First-principles data

| Compound | Symmetry | Case | Theory | Remark | Result | experiment |
|---|---|---|---|---|---|---|
| Zr3N4 | R-3m | -1.6% biaxial strain in the (0001) plane | PET-OMAD-S (machine-learned potential) | - | mean lattice thermal conductivity at 300 K 11.24 W/(m K); lattice thermal conductivity across the c axis at 300 K 13.15 W/(m K); lattice thermal conductivity along the c axis at 300 K 7.425 W/(m K); mean lattice thermal conductivity at 300 K with a single isotope of each element 11.49 W/(m K) | - |
| Sc4InN5 | Immm | - | r2SCAN meta-GGA | doubtful | mean lattice thermal conductivity at 300 K 15.68 W/(m K); mean lattice thermal conductivity at 300 K with a single isotope of each element 15.69 W/(m K) | - |
| YAgSe2 | P-3m1 | - | PET-OMat-S+D3(BJ) (machine-learned potential) | doubtful | mean lattice thermal conductivity at 300 K 1.036 W/(m K); lattice thermal conductivity across the c axis at 300 K 1.145 W/(m K); lattice thermal conductivity along the c axis at 300 K 0.820 W/(m K); mean lattice thermal conductivity at 300 K with a single isotope of each element 1.040 W/(m K) | - |
| ZnAl2Te4 | I-4 | - | PET-MAD-S 1.6 (machine-learned potential) | - | mean lattice thermal conductivity at 300 K 6.798 W/(m K); lattice thermal conductivity across the c axis at 300 K 6.532 W/(m K); lattice thermal conductivity along the c axis at 300 K 7.328 W/(m K); mean lattice thermal conductivity at 300 K with a single isotope of each element 7.038 W/(m K) | - |
| GaAlN2 | R-3m | at a pressure of 1.5 GPa | r2SCAN meta-GGA | doubtful | mean lattice thermal conductivity at 300 K 21.75 W/(m K); lattice thermal conductivity across the c axis at 300 K 21.47 W/(m K); lattice thermal conductivity along the c axis at 300 K 22.32 W/(m K); mean lattice thermal conductivity at 300 K with a single isotope of each element 21.94 W/(m K) | - |
| Hg2SiTe4 | I-42m | - | r2SCAN meta-GGA | doubtful | mean lattice thermal conductivity at 300 K 0.951 W/(m K); lattice thermal conductivity across the c axis at 300 K 0.886 W/(m K); lattice thermal conductivity along the c axis at 300 K 1.080 W/(m K) | - |
| zinc-blende GaSb | F-43m | - | PET-OMAD-S+D3(BJ) (machine-learned potential) | - | mean lattice thermal conductivity at 300 K 27.87 W/(m K); mean lattice thermal conductivity at 300 K with a single isotope of each element 28.62 W/(m K) | thermal conductivity = 40 W/(m K) (300 K) |
| CaF2 | Fm-3m | - | PET-OMat-S (machine-learned potential) | - | mean lattice thermal conductivity at 300 K 7.081 W/(m K); mean lattice thermal conductivity at 300 K with a single isotope of each element 7.107 W/(m K) | thermal conductivity = 9.7 W/(m K) (Kodak Irtran 3) |
| PbGeSi3 | R3m | - | DFT (PBEsol) | doubtful; metallic, and in good metals electrons carry most of the heat; the lattice part leaves out scattering by electrons, so may be too high | mean lattice thermal conductivity at 300 K 9.760 W/(m K); lattice thermal conductivity across the c axis at 300 K 13.25 W/(m K); lattice thermal conductivity along the c axis at 300 K 2.782 W/(m K); mean lattice thermal conductivity at 300 K with a single isotope of each element 10.33 W/(m K) | - |
| half-Heusler TiCoSb | F-43m | (001) biaxial strain, ε = +0.8% | PET-OMAD-S (machine-learned potential) | - | mean lattice thermal conductivity at 300 K 17.47 W/(m K); lattice thermal conductivity across the c axis at 300 K 17.34 W/(m K); lattice thermal conductivity along the c axis at 300 K 17.74 W/(m K); mean lattice thermal conductivity at 300 K with a single isotope of each element 17.80 W/(m K) | unstrained TiCoSb (F-43m): thermal conductivity = 19 W/(m K) (polycrystal, 295 K), thermal conductivity = 24 W/(m K) (polycrystal, 300 K, measured total), thermal conductivity = 25 W/(m K) (300 K) |
| InGa7P8 | R3m | - | PET-OMat-S+D3(BJ) (machine-learned potential) | - | mean lattice thermal conductivity at 300 K 38.81 W/(m K); lattice thermal conductivity across the c axis at 300 K 46.64 W/(m K); lattice thermal conductivity along the c axis at 300 K 23.14 W/(m K); mean lattice thermal conductivity at 300 K with a single isotope of each element 41.39 W/(m K) | - |
| Ag2ScAlO4 | P-3m1 | 1/1 SL | r2SCAN meta-GGA | - | mean lattice thermal conductivity at 300 K 20.16 W/(m K); lattice thermal conductivity across the c axis at 300 K 18.73 W/(m K); mean lattice thermal conductivity at 300 K with a single isotope of each element 20.31 W/(m K) | - |
| HfSiGe2O8 | C2/m | - | r2SCAN meta-GGA | doubtful | mean lattice thermal conductivity at 300 K 6.098 W/(m K); mean lattice thermal conductivity at 300 K with a single isotope of each element 6.136 W/(m K) | - |
| 4H-Ge | - | relaxed from P63/mmc | PET-OMAD-S (machine-learned potential) | - | mean lattice thermal conductivity at 300 K 29.12 W/(m K); lattice thermal conductivity across the c axis at 300 K 29.77 W/(m K); lattice thermal conductivity along the c axis at 300 K 27.81 W/(m K); mean lattice thermal conductivity at 300 K with a single isotope of each element 31.88 W/(m K) | Ge (Fd-3m): thermal conductivity = 63 W/(m K) (300 K, lattice part), thermal conductivity = 59.9 W/(m K) (near room temperature); Ge (diamond, Fd-3m): thermal conductivity = 60.2 W/(m K) (300 K) |
| TiSi3C4 | P3m1 | at a pressure of 2.5 GPa | PET-OMAD-S (machine-learned potential) | - | mean lattice thermal conductivity at 300 K 134.7 W/(m K); lattice thermal conductivity across the c axis at 300 K 172.1 W/(m K); lattice thermal conductivity along the c axis at 300 K 59.80 W/(m K); mean lattice thermal conductivity at 300 K with a single isotope of each element 152.0 W/(m K) | - |
| Sc3InN4 | Pm-3m | at a pressure of 6 GPa | PET-OMat-S (machine-learned potential) | - | mean lattice thermal conductivity at 300 K 19.25 W/(m K); mean lattice thermal conductivity at 300 K with a single isotope of each element 19.26 W/(m K) | - |